| compound | symmetry | theory | result | expt. |
|---|---|---|---|---|
| cubic ZnSe | - | r²SCAN | cell volume per atom 23 Å3/atom | volume = 22.76 Å³/atom (diffraction) |
| monoclinic Sr2CdWO6 | - | r²SCAN | DOS effective mass of electrons mde 2.13 m_e; minimum directional electron effective mass 1.39 m_e; maximum directional electron effective mass 5.38 m_e; energy separation to the next conduction band at the CBM 0.16 eV; m*_DOS,h 4.95 m_e; smallest principal effective mass of holes 2.39 m_e | - |
| LiTa3N4 | Pnnm | r²SCAN | net magnetization 0.0 μB/atom | - |
| K3NaAu2P2 | P21/m | HSE06 | calculated smallest valence-to-conduction band separation at the same k-point 1.34 eV | - |
| Ca2BiO2Br3 | Cmcm | PBE+D3 | mass density 4.93 g/cc | - |
| Sr2ScAsS2 | No. 139 | HSE06 | calculated VBM–CBM gap 0.7 eV | - |
| CsRb2I6Br | No. 12 | r2SCAN+rVV10 | cell volume per atom 44 Å3/atom | - |
| CaGe3Te4 | R3m | r2SCAN+rVV10 | mh* along the heaviest direction 0.77 m_e; energy separation between the highest and second-highest valence bands at the VBM k-point 0.80 eV; smallest vertical gap to the next band up among states near the conduction band edge 0.00 eV; minimum splitting between the top two valence bands near the VBM 0.09 eV; larger of the average electron and hole effective masses 0.51 m_e | - |
| intermetallic LiAl5 | No. 65 | r²SCAN | cell volume per atom 16 Å3/atom | - |
| MnP-type ZrTe | No. 62 | linear response in PBEsol | λep 0.29 | - |
| AgGaTeSe | No. 33 | r2SCAN+rVV10 | cell volume per atom 27 Å3/atom | - |
| magnesium beryllium chloride (MgBe2Cl6) | No. 5 | r2SCAN, of the electrons alone, at long wavelengths | birefringence magnitude 0.025; optical refractive index 1.674 | - |
| K5NaO2Cl2 | No. 38 | HSE06 | calculated VBM–CBM gap 2.7 eV | - |
| intermetallic LiPt2In4 | No. 123 | PBEsol | ρ(300 K) for 8 nm × 8 nm wire 18.8 μΩ·cm | - |
| zirconium titanium antimonide (Zr8Ti2Sb7) | No. 58 | r²SCAN | mass density 7.55 g/cc; signed distance to the hull of all other phases (positive above) 12 meV/atom; cohesive energy per atom 5.05 eV/atom; electronic density of states at the Fermi level N(EF) 0.60 per eV per atom | - |
| lithium bismuth copper iodide (Li2BiCuI6) | No. 146 | r2SCAN+D4, averaged at 300 K | average hole effective mass 2.19 m_e | - |